| Compound | Symmetry | Case | observed | Method | Remark | Average volume per atom [Å³/atom] |
|---|---|---|---|---|---|---|
| Mg$_2$Cd$_3$Se$_3$Te$_2$ | R3m, rhombohedral | uniaxial strain ∥ [0001]: -3.6% | - | HSE06 | - | 30.0 |
| PtNi$_3$Ge$_2$Si$_2$ | Amm2, orthorhombic | - | - | GGA-PBEsol | - | 12.8 |
| TiS$_2$ | P4$_2$/mnm, tetragonal | - | TiS2 (C2/m): volume 39.12 Å³/atom (diffraction) | PET-OMAD-S (machine-learned potential) | - | 18.9 |
| Cd$_3$Zn$_2$Sn | P4/mmm, tetragonal | - | - | SOGGA | - | 19.5 |
| PbCl$_2$ | P2$_1$/m, monoclinic | (100) in-plane biaxial strain of +0.5% | unstrained PbCl2 (Pnma): volume 25.91 Å³/atom (diffraction) | LAK | - | 30.8 |
| La$_2$AsSe | R$\bar{3}$m, rhombohedral | - | - | r²SCAN | - | 29.2 |
| Fe$_4$Ag$_5$ | I4/mmm, tetragonal | - | - | r2SCAN+rVV10 | - | 15.0 |
| LiAuH$_2$ | R$\bar{3}$m, rhombohedral | uniaxial strain ∥ [0001]: -3% | - | GGA-PBEsol | - | 9.9 |
| TiTe | I4$_1$md, tetragonal | - | TiTe (P63/mmc): volume 20.34 Å³/atom (diffraction) | r2SCAN+SOC | - | 21.2 |
| NiHfZrSi3 | Amm2 | - | - | MS-B86bl | - | 16.1 |
| beta-cristobalite SiO$_2$ | I$\bar{4}$2d, tetragonal | (100) in-plane biaxial strain of +3% | unstrained SiO2 (P3121): volume 12.56 Å³/atom (diffraction) | HSE06 | - | 16.6 |
| Sn$_3$NO$_4$F$_3$ | R3, rhombohedral | at 2.5 gigapascals | - | HSE06 | doubtful: two programs disagree under PBEsol | 16.2 |